First-principles data

| formula | symmetry | case | functional | remark | result | measured |
|---|---|---|---|---|---|---|
| BaCaTi2O6 | P4/mmm | +2% uniaxial strain along [001] | GGA-PBEsol | - | electron effective mass m* 0.56 m_0 | - |
| WS2 | - | sheet, +2% uniaxial strain in its plane, at right angles to a shortest lattice vector | r²SCAN | - | electron affinity 4.16 eV | - |
| Li6NBr3 | I4/m | -1.5% uniaxial strain along [100] | HSE06@PBE | - | calculated direct band gap 3.513 eV | - |
| Cd2SSe | No. 160 | - | r²SCAN | without LO-TO splitting | highest-frequency Γ mode without LO–TO splitting 263 1/cm | - |
| C54 titanium disilicide | No. 70 | - | GGA-PBEsol | - | maximum first-shell bond length around silicon 2.767 Å | - |
| PdK2C2 | No. 164 | - | HSE | - | calculated energy band gap 2.24 eV | optical gap 2.55 eV (at the absorption edge's inflection point, at an unstated temperature, by diffuse reflectance, on a powder) |
| TiGe2O6 | No. 5 | - | MACE-MPA-0 (machine-learned potential) | - | G_Hill 19.75 GPa; Hill Young's modulus EH 46.64 GPa; Hill-averaged Poisson ratio 0.181; speed of sound (longitudinal, polycrystalline) 3.940 km s⁻¹; S-wave velocity of the polycrystalline material 2.459 km s⁻¹; Debye characteristic temperature from elastic data 317.9 K | - |
| GeSi4C4Sn | No. 156 | +1.6% biaxial strain parallel to (11-20), zero out-of-plane strain | GGA-PBE | - | average distance from each atom to its closest neighbor 1.984 Å; minimum first-shell distance around Ge 2.326 Å; maximum first-shell bond length around germanium 2.470 Å | - |
| TaC (tantalum carbide) | No. 156 | - | GGA-PBE | - | density of states N(E) averaged over approximately EF ± 0.4 eV 0.402 states/eV per atom | - |
| YIn2GaO6 | R3 | +2% uniaxial strain along [1-100], other dimensions held | GGA-PBE | - | electron effective mass m* 0.24 m_0 | - |
| VTaTi2Si4 | No. 47 | - | revTPSS | - | atomic volume 14.1 Å3/atom | - |
| AlFeO3 | No. 155 | pressure: 2 GPa | GGA-PBEsol | - | cell length a 4.871 Å; c 13.27 Å; mass per unit volume 4.782 g/cc; average distance from each atom to its closest neighbor 1.878 Å; minimum first-shell distance around O 1.849 Å; maximum first-shell bond length around oxygen 1.995 Å | - |
| Ba2SmCu3O7 (samarium barium copper oxide) | No. 47 | +2.4% (001) biaxial strain | r²SCAN | doubtful | calculated energy band gap 0.00 eV | - |
| cubic SrTiO3 | Pm-3m | - | GGA-PBEsol | doubtful | lowest optical phonon frequency at Γ (imaginary shown as negative) -69.76 1/cm | - |
| GeS (germanium monosulfide) | - | 2D slab, under an in-plane biaxial strain of +0.5% | HSE06@PBE | - | electron affinity 3.08 eV | - |
| Ru2Ni | P4/nmm | - | r²SCAN | - | density of states N(E) averaged over approximately EF ± 0.2 eV 1.237 states/eV per atom | - |
| MnI2 (manganese(II) iodide) | - | 2D slab, with the lattice vectors of CrI2 | GGA-PBE | - | highest spin magnetic moment among all atomic sites 4.453 μB | - |
| NiAl3 (nickel trialuminide) | No. 166 | uniaxial [0001] strain of +1.5% | EAM (force field) | - | atomic volume 14.3 Å3/atom | - |
| BaTi2Sb2S | P4/mmm | -0.8% uniaxial strain along [001] | GGA-PBEsol | - | calculated energy band gap 0.00 eV | - |
| InSr3 | No. 225 | - | PET-OMAD-S (machine-learned potential) | - | lowest optical phonon frequency at Γ (imaginary shown as negative) 53.73 1/cm | - |
| CrSb (chromium antimonide) | No. 194 | pressure: 7.5 GPa | LDA | - | atomic volume 17.4 Å3/atom | CrSb (P63/mmc) at ambient pressure: volume 19.88 Å³/atom (diffraction) |
| Nb2ZrHfSe8 | No. 10 | - | BLYP | doubtful: it includes the strain energy of another functional's geometry | enthalpy of formation -0.61 eV/atom | - |
| 3C-SiC | F-43m | - | RPBE | - | atomic volume 10.7 Å3/atom | volume 10.35 Å³/atom (diffraction) |
| EuCO3 | R3m | on the lattice of BaCO3 | HSE | - | net magnetic moment μ 1.40 μB per atom | - |